Simulation summary

In experiments on unstrained CoFe (Pm-3m), the volume is 11.66 Å³/atom (diffraction). revPBE gives CoFe (Cmmm) (-2% biaxial strain in the (001) plane) a volume per atom of 11.5 Å³/atom.
GGA-PBE predicts that Li4AgF5 (R-3m) (+3% biaxial strain in the (0001) plane, other dimensions held) has an E_strain of 6.870 meV/atom and a direction-averaged in-plane stress σ_ip (positive for tension) of 4.157 GPa.
GGA-PBE predicts that SnGe (tin germanide) (F222) has a heat of formation of 0.17 eV/atom.
DFT-LDA predicts that Ta3Co2NiSi3 (tantalum cobalt nickel silicide) (P3m1) has a D(E) averaged from about 0.2 eV below to about 0.2 eV above E_F of 0.418 states/eV per atom.
PBE+D3(BJ) gives 2H-WSe2 (P63/mmc) (+2% uniaxial strain along [1-100], other dimensions held) an average distance from each atom to its closest neighbor of 2.538 angstrom, a shortest Se–neighbor distance in the first coordination shell of 2.538 angstrom and a maximum first-shell Se–neighbour separation r_max of 2.551 angstrom.
GGA-PBE predicts that Co7GeSi (P3m1) (at 3 GPa) has a volume per atom of 11.0 Å³/atom.
GGA-PBE predicts that NiAs-type MnSe (+3% biaxial strain parallel to (0001), zero out-of-plane strain) has a lowest zone-center optical phonon frequency (negative if imaginary) of 62.42 cm⁻¹.
GGA-PBEsol gives WTeO6 (P21) an electron effective mass of 0.56 m0.
GGA-PBEsol predicts that Ta2Nb2TiN5 (tantalum niobium titanium nitride) (C2/m) has a heat of formation of -1.33 eV/atom.
GGA-PBE gives Ga3P2As (P3m1) (remark: doubtful: it includes the strain energy of another functional's geometry) a heat of formation of -0.38 eV/atom.
WC predicts that GeSn3O8 (Immm) (remark: doubtful: the gap is so narrow that the bands may be inverted) has a hole conductivity effective mass (directional harmonic mean) of 1.436 m0.
GGA-PBE gives MnAu (Pm-3m) (on the lattice of MnZn) a bulk modulus of 288 GPa.
In the lab, TlPbI3 (Cmcm) shows a band gap of 2.25 eV (single crystal). r²SCAN gives TlPbI3 (thallium lead iodide) (Cmcm) a calculated E_gap of 2.53 eV.
r2SCAN+rVV10 gives Sc2InGaS6 (scandium indium gallium sulfide) (Cm) ((001) in-plane biaxial strain of -2%) a calculated E_gap of 1.66 eV.
PBE+D3(BJ) gives Cu2ClI (P4mm) a volume per atom of 21.6 Å³/atom.
rev-vdW-DF2 gives CuGe2SnO5 (P3m1) (+1.5% biaxial strain in the (0001) plane) a volume per atom of 14.9 Å³/atom.
GGA-PBE gives RuCo (R-3m) a heat of formation of 0.19 eV/atom.
When Li2HfTeO6 (R3) is measured, the band gap is 3.98 eV (powder). GW (G0W0 from PBE) gives Li2HfTeO6 (R3) a calculated E_gap of 5.63 eV.
In experiments on NaAgO (I-4m2), the volume is 17.37 Å³/atom (diffraction). GGA-PBE predicts that NaAgO (F-43m) has a volume per atom of 15.4 Å³/atom.
vdW-DF gives Li2BiNbO6 (R-3) a heat of formation of -1.99 eV/atom.
DFT-LDA gives MgCdS2 (R-3m) (+0.75% biaxial strain in the (0001) plane) a calculated lowest direct band-gap energy E_dir of 1.332 eV.
PBE+D3(BJ) predicts that GeSiS4 (P-4m2) has a calculated E_gap of 1.38 eV.
In the lab, unstrained K2SiF6 (cubic, Fm-3m) shows a density of 2.67 g/cm³ (290 K). GGA-PBE gives hieratite (K2SiF6) (uniaxial strain ε = -0.8% along [001]) a mass density of 2.604 g cm⁻³, an average distance from each atom to its closest neighbor of 1.990 angstrom, a shortest Si–neighbor distance in the first coordination shell of 1.719 angstrom, a maximum first-shell Si–neighbour separation r_max of 1.721 angstrom and an average strain perpendicular to the loading direction of 0.247 %.
PET-OMAD-S (machine-learned potential) predicts that ScBN2 (P3m1) has a heat of formation of -0.83 eV/atom.
r²SCAN predicts that Mo2Rh intermetallic (Fm-3m) has a D(E) averaged from about 0.2 eV below to about 0.2 eV above E_F of 1.013 states/eV per atom and a mean Fermi velocity ⟨v_F⟩ of 3.872 10⁵ m/s.
GGA-PBEsol gives Cd3Zn5S8 (cadmium zinc sulfide) (P3m1) (uniaxial strain ε = +3% along [1-100]) a volume per atom of 21.5 Å³/atom.
rev-vdW-DF2 gives Mo2SeTe3 (P3m1) (uniaxial strain ε = -1.6% along [0001]) a volume per atom of 23.7 Å³/atom.
DFT-LDA gives GeBi2Sb2Te7 (P3m1) (remark: doubtful: the gap is so narrow that the bands may be inverted) an electron effective mass of 0.10 m0.
vdW-DF-C09 predicts that WVC2 (tungsten vanadium carbide) (Pmm2) has a D(E) averaged from about 0.2 eV below to about 0.2 eV above E_F of 0.723 states/eV per atom and a mean Fermi velocity ⟨v_F⟩ of 3.036 10⁵ m/s.
PET-MAD-S 1.6 (machine-learned potential) predicts that GaAlNAs (P3m1) ((0001) in-plane biaxial strain of -1%) has an E_strain of 1.981 meV/atom and a direction-averaged in-plane stress σ_ip (positive for tension) of -1.889 GPa.
PBE+D3(BJ) gives W2S3Se (P3m1) (-2.4% biaxial strain in the (0001) plane) an E_strain of 19.53 meV/atom and a direction-averaged in-plane stress σ_ip (positive for tension) of -7.477 GPa.
rSCAN gives Na2Be3S4 (sodium beryllium sulfide) (P-6m2) (+2.4% biaxial strain parallel to (0001), zero out-of-plane strain) an electron effective mass of 0.57 m0.